When AgVF6 [P42/mcm] is calculated with r2SCAN+U, the volume is 13 Å³ per atom.

When K2NiAs2 [Cmcm] is calculated with r²SCAN, the volume is 28 Å³ per atom. Experiment gives K2NiAs2 (Cmcm) a volume of 26.32 Å³/atom (diffraction).

We ran PBE on CsSrBr3 [Pnma] and found that its volume is 41 Å³ per atom.

We ran r2SCAN+U on CeNpO4 [Fd-3m] and found that its volume is 13 Å³ per atom.